Sc3In3SnSe8 (R-3m) | optB88-vdW (remark: doubtful: it includes the strain energy of another functional's geometry) | heat of formation -1.06 eV per atom
NbWCo9Cu (R3m) | SevenNet-0 (machine-learned potential) | heat of formation 0.02 eV per atom
TaNbW6 (Cmmm) | TM (remark: doubtful: it includes the strain energy of another functional's geometry) | heat of formation -0.08 eV per atom
TiNi6Ge (P4/mmm, #123) | DFT-PBEsol | heat of formation -0.43 eV per atom
Cr2Ni2AgAu3 (Fmmm, #69) | BEEF-vdW | heat of formation 0.15 eV per atom
WNb2S4Se2 (P-6m2, #187) | mBEEF (remark: doubtful: it includes the strain energy of another functional's geometry) | heat of formation -0.86 eV per atom
SrMgCu2As2 (P-3m1, #164) | SCAN (remark: doubtful: it includes the strain energy of another functional's geometry) | heat of formation -0.67 eV per atom
Rb2UO4 (Cmmm) | MS-PBEl | heat of formation -2.52 eV per atom; vs lab value: Rb2UO4 (I4/mmm): formation enthalpy -1923 kJ/mol (298.15 K, solution calorimetry)
SrO6Br2 (C2/c) | hybrid DFT (HSE06) | heat of formation -0.63 eV per atom
ε-Cu3Sn (Pmmn, #59) | hybrid DFT (HSE06) (remark: doubtful: it includes the strain energy of another functional's geometry) | heat of formation -0.05 eV per atom; vs lab value: formation enthalpy -32.8 kJ/mol, or -0.085 eV/atom (orthorhombic Cu3Ti type)
ordered KTa0.5Nb0.5O3 (Imm2, #44) | AM05 (remark: doubtful: it includes the strain energy of another functional's geometry) | heat of formation -2.66 eV per atom
D019 Ti3In (P63/mmc) | hybrid DFT (HSE06) (remark: doubtful: it includes the strain energy of another functional's geometry) | heat of formation -0.14 eV per atom
Zr2TaC2 (C2/c, #15) | BEEF-vdW | heat of formation -0.75 eV per atom
ZnAsP (P3m1, #156) | MACE-MPA-0 (machine-learned potential) | heat of formation 0.13 eV per atom
Cd5CrNi2O8 (P4/mmm) | DFT (r2SCAN) | heat of formation -1.19 eV per atom
Rh2SiAs (Pmc21) | WC (remark: doubtful: it includes the strain energy of another functional's geometry) | heat of formation -0.65 eV per atom
ordered Mg0.5Hg0.25Zn0.25Se0.25Te0.75 (Amm2, #38) | vdW-DF-C09 (remark: doubtful: it includes the strain energy of another functional's geometry) | heat of formation -0.59 eV per atom
ordered MoTaS1.5Te2.5 (P3m1, #156) | r2SCAN+rVV10 | heat of formation -0.58 eV per atom
K2PdS2 (Cmc21) | DFT-PBEsol | heat of formation -0.93 eV per atom
PtAu2Fe4 (Cmmm, #65) | DFT-PBEsol | heat of formation 0.07 eV per atom
Hf2ReMn3 (R-3m, #166) | optB86b-vdW | heat of formation -0.34 eV per atom
nickel germanide (P6_3/mmc, #194) | RPA@r2SCAN | heat of formation -0.20 eV per atom
Ta6MoCo5 (Immm, #71) | SevenNet-0 (machine-learned potential) (remark: not the ground state) | heat of formation -0.15 eV per atom
Ir3NiGe4 (Pm) | DFT (LDA) (remark: doubtful: it includes the strain energy of another functional's geometry) | heat of formation -0.30 eV per atom
Hf4BC3 (Pm-3m, #221) | DFT-PBEsol | heat of formation -0.87 eV per atom
IrAuS4 (P2/m, #10) | MACE-MPA-0 (machine-learned potential) | heat of formation -0.19 eV per atom
H4PbNCl3 (R3, #146) | DFT (r2SCAN) | heat of formation -0.88 eV per atom
Gd2HgPtAl8Ge4 (C2/m, #12) | DFT-PBEsol | heat of formation -0.48 eV per atom
silver aluminum selenide (P4_2/m, #84) | hybrid DFT (HSE06) | heat of formation -0.74 eV per atom
Sn4C2AsSe (P-6m2, #187) | DFT-PBEsol | heat of formation 0.56 eV per atom
Pt5Al3 (Pbam) | rev-vdW-DF2 (remark: doubtful: it includes the strain energy of another functional's geometry) | heat of formation -0.91 eV per atom; vs lab value: formation enthalpy -704 kJ/mol (quoted from the de Boer and Pretorius compilations)
WMn2 (Fd-3m, #227) | DFT-PBEsol | heat of formation -0.12 eV per atom